{"formula": "MgBi2TiO6", "sg": "R-3, no. 148", "case": "(0001) biaxial strain, ε = -1.5%", "xc": "r²SCAN", "calculated lowest direct bandgap [eV]": 2.915}
{"formula": "CoAg", "sg": "P-6m2", "xc": "GGA-PBE", "average band velocity magnitude at EF [10⁵ m/s]": 3.372, "spin polarization P close to the Fermi level [%]": -70.44, "maximum spin magnetic moment on a single atom [μB]": 1.831}
{"formula": "Mg3Y2As4", "sg": "P-43m", "xc": "HSE06@PBE", "calculated energy gap [eV]": 1.98}
{"formula": "Ga3AlAs4", "sg": "I-42m", "xc": "PET-OMat-S (machine-learned potential)", "V/N [Å³/atom]": 23.8}
{"formula": "MgFeO2", "sg": "P4/mmm, no. 123", "xc": "r²SCAN", "net magnetic moment μ [μB per atom]": 0.87}
{"formula": "MnCoPt3Ni3", "sg": "P-4m2, no. 115", "xc": "PET-OMat-S (machine-learned potential)", "B0 [GPa]": 179}
{"formula": "BaGaGeH", "sg": "P3m1, no. 156", "case": "(11-20) biaxial strain, ε = +1.5%", "xc": "PBE+D3", "lowest zone-center optical phonon frequency (negative if imaginary) [1/cm]": 89.81}
{"formula": "Ti3Mo3Si5", "sg": "Cm, no. 8", "xc": "GGA-PBEsol", "DOS within ~0.4 eV of EF [states/eV per atom]": 0.643}
{"formula": "zinc-blende InSb", "xc": "GGA-PBE", "volumetric mass density [g/cm3]": 5.376, "nearest-neighbor distance averaged over all atoms [Å]": 2.874, "lattice constant a [Å]": 6.637, "mean bond length between the In site and its 4 nearest neighbours [Å]": 2.874, "observed": "density = 5.775 g/cm³ (298 K), a = 6.479 Å (zincblende)"}
{"formula": "Cd3Hg2S2Te3", "sg": "Cm", "xc": "LDA", "lattice constant a [Å]": 22.70, "cell length b [Å]": 4.357, "lattice parameter c [Å]": 6.120, "volumetric mass density [g/cm3]": 6.753, "nearest-neighbor distance averaged over all atoms [Å]": 2.613, "angle between the a and c axes of the conventional cell [degrees]": 105.6}
{"formula": "simple cubic As", "xc": "GGA-PBEsol", "remark": "doubtful", "DOS within ~0.2 eV of EF [states/eV per atom]": 0.402}
{"formula": "Na2AgBi3S6", "sg": "C2/m, no. 12", "case": "(001) biaxial strain, ε = -0.5%", "xc": "GGA-PBE", "lattice constant a [Å]": 20.87, "cell length b [Å]": 4.033, "lattice parameter c [Å]": 7.158, "volumetric mass density [g/cm3]": 5.674, "nearest-neighbor distance averaged over all atoms [Å]": 2.812, "min. Na–1NN distance [Å]": 2.877}
{"formula": "MoGeSi", "sg": "P4mm, no. 99", "xc": "GGA-PBEsol", "formation enthalpy [eV per atom]": -0.41}
{"formula": "ZnSiO3", "sg": "Imm2, no. 44", "xc": "MACE-MPA-0 (machine-learned potential)", "formation enthalpy [eV per atom]": -2.20, "observed": "ZnSiO3 (phase not stated): formation enthalpy = -294.6 kcal/mol (298 K)"}
{"formula": "Sn3PO4F3", "sg": "R3, no. 146", "case": "+1% (0001) biaxial strain, out-of-plane dimension fixed", "xc": "LDA", "remark": "doubtful", "effective mass of electrons [mₑ]": 0.91}
{"formula": "10H-SiC", "sg": "P3m1, no. 156", "xc": "PET-MAD-S 1.6 (machine-learned potential)", "V/N [Å³/atom]": 10.4, "observed": "volume = 10.34 Å³/atom (diffraction)"}
{"formula": "SbBN2", "sg": "C2/m", "case": "-2.4% biaxial strain in the (100) plane", "xc": "rVV10", "lattice constant a [Å]": 16.34, "cell length b [Å]": 2.786, "lattice parameter c [Å]": 4.879, "volumetric mass density [g/cm3]": 4.872, "nearest-neighbor distance averaged over all atoms [Å]": 1.611, "min. Sb–1NN distance [Å]": 2.016}
{"formula": "MgYAuPb", "sg": "F-43m", "xc": "SevenNet-0 (machine-learned potential)", "V/N [Å³/atom]": 23.7}
{"formula": "BaSrAl8", "sg": "Cmmm", "xc": "SevenNet-0 (machine-learned potential)", "V/N [Å³/atom]": 23.1}
{"formula": "HfZr3O8", "sg": "I-42m", "case": "-3.6% biaxial strain in the (001) plane, other dimensions held", "xc": "SevenNet-0 (machine-learned potential)", "strain energy [meV atom⁻¹]": 50.41, "average in-plane stress (tensile positive) [GPa]": -19.75}
{"formula": "RbCl", "sg": "Pm-3m, no. 221", "xc": "GGA-PBEsol", "remark": "without LO-TO splitting", "highest optical phonon frequency at Γ [1/cm]": 102, "observed": "RbCl (Fm-3m): highest zone-centre phonon = 118 cm⁻¹ (film, far-infrared transmission)"}
{"formula": "ordered CdS0.8Se0.2", "sg": "R3m, no. 160", "xc": "PBE+D3", "hole eff. mass (directional harmonic avg.) [mₑ]": 0.322}
{"formula": "Al3B5N8", "sg": "Pmm2, no. 25", "xc": "rev-vdW-DF2", "formation enthalpy [eV per atom]": -0.98}
{"formula": "ordered In0.6Al0.4P0.2Sb0.8", "sg": "R3m, no. 160", "xc": "PET-MAD-S 1.6 (machine-learned potential)", "lowest zone-center optical phonon frequency (negative if imaginary) [1/cm]": 27.54}